Calculated properties

Within r2SCAN, Mg₂CoH₅ (I4mm, tetragonal) is found to have a net magnetization of 0.00 μB per atom.
Experiment gives MgScAlO4 (rhombohedral YbFe2O4-type layered, R-3m) a bulk modulus of 143 GPa (300 K, high-pressure synchrotron powder XRD). Within r2SCAN, MgScAlO₄ (R3m, rhombohedral) is found to have a bulk modulus K of 180 GPa.
In experiments on CuGaSe2 (I-42d), the band gap is 1.66 eV (bulk sample grown by CVD). Within HSE06, chalcopyrite CuGaSe₂ is found to have a calculated Eg of 1.41 eV.
BaNi12Si6 (R-3m) was studied in r2SCAN, where its heat of formation equals -0.44 eV/atom.